DFT results

## monoclinic Al₆Co₂CuNi₃ in Cm, -4.5% uniaxial strain parallel to [001]
PET-OMat-S (machine-learned potential) results
energy relative to the unstrained cell: 17.13 meV/atom
uniaxial stress, positive in tension: -10.41 GPa

## rhombohedral ordered Ga₀.₆Al₀.₄Sb in R3m
PBE results
density: 4.816 g/cm³
mean distance to the nearest neighbour: 2.691 Å
lattice constant a: 4.401 Å
lattice constant c: 53.77 Å
mean distance from the Sb site to its 4 nearest neighbours: 2.693 Å

## orthorhombic CuLaO₄Sr in Cmcm
WC results
remark: doubtful: it includes the strain energy of another functional's geometry
energy relative to the I4mm order: 3.166 meV/atom

## Zr3Ni4Si6 in I4/mmm
PBE results
lattice constant a: 3.731 Å
lattice constant c: 27.41 Å

## ReSe₄V, ultrathin sheet
PBE results
electron affinity: 4.19 eV

## monoclinic ordered KSn₀.₅Ge₀.₅Cl₃ in Pm, +1.5% biaxial strain parallel to (100)
PET-OMAD-S (machine-learned potential) results
volume: 30.0 Å³/atom

## orthorhombic ordered SrHf₀.₅Ti₀.₅O₃ in Amm2, [001]–[100] shear strain: +4.5%
WC results
hole mass (harmonic mean over directions): 1.345 m_e

## cubic CuGaIn₄S₈ in F4̄3m
r2SCAN results
density of states within about 0.4 eV of the Fermi level: 0.056 states/eV per atom

## rhombohedral B₂HgO₆Ti in R3̄
RPBE results
remark: doubtful: it includes the strain energy of another functional's geometry
formation energy: -1.97 eV/atom

## Ag in Fm-3m
PBE results
volume: 17.8 Å³/atom
experiment: volume = 16.87 Å³/atom (diffraction)

## monoclinic ordered Ge₀.₅Si₀.₅O₂ in Cc, -1.6% biaxial strain parallel to (001)
PBE results
remark: doubtful
mean distance to the nearest neighbour: 1.662 Å
longest distance from O to its first shell of neighbours: 1.771 Å

## hexagonal AlC₂CdZr₄ in P6̄m2
LDA results
calculated band gap: 0.00 eV

## rhombohedral ordered Cd₀.₈Hg₀.₂Te in R3m
Stillinger-Weber (force field) results
remark: without LO-TO splitting
highest zone-center phonon: 203 cm-1

## MnFeNi6 in Cmmm
r2SCAN results
formation energy: -0.18 eV/atom

## CaZn2P2 in P-3m1, -1% uniaxial strain along [0001]
PBEsol+D3(BJ) results
energy relative to the unstrained cell: 0.791 meV/atom
uniaxial stress, positive in tension: -1.249 GPa

## orthorhombic AsGaPTl in Pmm2
PET-OMat-S (machine-learned potential) results
bulk modulus: 53 GPa